First-principles data

We ran N12 on Zn₃CdMg₂S₆ (P3m1, no. 156) and found that its calculated direct gap E_g,dir is 1.169 eV.
When wurtzite GaP (ε_biax = +1.5% in the (112̄0) plane) is calculated with B3LYP, the calculated direct gap E_g,dir is 2.565 eV. As measured, GaP (P63mc) has a band gap of 2.19 eV (nanostructure, film, 10 K, photoluminescence excitation).
When HgLi₂GeS₂Se₂ (C2, no. 5) is calculated with MS2, the calculated direct gap E_g,dir is 1.748 eV.
When CdPb₂I₆ (P3̄1m, no. 162) ((0001) in-plane biaxial strain of -2.25%, no out-of-plane cell relaxation) is calculated with HSE06+D3, the calculated direct gap E_g,dir is 3.351 eV, the ΔE vs. the undeformed cell is 5.115 meV atom⁻¹ and the average of the two in-plane principal stresses (tension taken as positive) is -0.909 GPa.